formula & symmetry & system & lab value & theory & remark & result \\
\hline
AlSc3N4 & Cmmm, no. 65 & - & - & PBEsol on HSE06 bands with spin–orbit coupling & doubtful & electron mobility (directional average, 300 K) 698.3 cm²/(V s); electron mobility (strain-plane average, 300 K) 585.4 cm²/(V s); mobility of electrons along the normal to the strained plane at T = 300 K 924.0 cm²/(V s); 300 K hole mobility μ_p, avg. over crystal directions 375.4 cm²/(V s); average hole drift mobility in the plane of strain at 300 K 388.9 cm²/(V s); μ_h (300 K, perpendicular to the strained plane) 348.4 cm²/(V s) \\
Mg4PbTe3Se2 & C2/m, no. 12 & - & - & SOGGA & - & heat of formation -0.81 eV atom⁻¹ \\
Zn2CdMgS4 & P-42m, no. 111 & - & - & DFT-r2SCAN & - & effective mass of electrons 0.21 m_0 \\
Pb2Cd2SSe3 & P3m1, no. 156 & - & - & DFT-r2SCAN & - & atomic volume 32.4 Å³/atom \\
Zn5Ag3 & Cmmm, no. 65 & - & - & MACE-MPA-0 (machine-learned potential) & doubtful: it relaxed to a cell whose proportions differ from the given one's by over 8% & heat of formation -0.03 eV atom⁻¹ \\
AlZrSc2N & P4/mmm, no. 123 & - & - & DFT-r2SCAN & - & atomic volume 17.2 Å³/atom \\
Sn2GeSTe2 & P3m1, no. 156 & at 8 gigapascals & - & DFT-r2SCAN & - & atomic volume 24.6 Å³/atom \\
CdMg2O3 & C2/c, no. 15 & - & - & HSEsol & - & calculated minimum direct band gap 3.273 eV \\
ZnMgO2 & R-3m, no. 166 & - & - & PET-MAD-S 1.6 (machine-learned potential) & - & atomic volume 9.5 Å³/atom \\
rhombohedral perovskite GaLaO3 & - & (0001)-plane biaxial strain: +3.6%, cell clamped out of plane & unstrained GaLaO3 (orthorhombic perovskite, Pnma): static permittivity = 26 & DFT-PBEsol & - & total (electronic + ionic) dielectric constant 54.2 \\
HPbSeCl & C2/m, no. 12 & biaxially strained by +1.5% in the (001) plane & - & rVV10 & - & E_strain 0.363 meV per atom; mean biaxial stress (tension positive) 0.184 GPa \\
CsRb2Na3P2 & R-3m & - & - & PBEsol+D3 & doubtful: it includes the strain energy of another functional's geometry & heat of formation -0.24 eV atom⁻¹ \\
SnNiRhHf & F-43m, no. 216 & - & - & DFT-PBEsol & - & DOS within ~0.2 eV of E_F 0.673 states/eV per atom; average Fermi velocity 3.436 10⁵ m/s; Voigt–Reuss–Hill shear modulus 35.34 GPa; VRH Young's modulus 99.64 GPa; single-crystal elastic constant C11 200.6 GPa; single-crystal elastic constant C12 175.1 GPa \\
Tl2SrP2 & C2/m, no. 12 & - & - & DFT-r2SCAN & - & atomic volume 27.9 Å³/atom \\
L11 PtCu & R-3m & - & - & DFT-r2SCAN & - & softest optical mode frequency at q = 0 (negative if unstable) 112.0 cm⁻¹ \\
Nb3B4 & Immm, no. 71 & biaxially strained by -0.8% in the (100) plane & unstrained Nb3B4 (Immm): volume = 10.97 Å³/atom (diffraction) & DFT-PBEsol & - & atomic volume 10.2 Å³/atom \\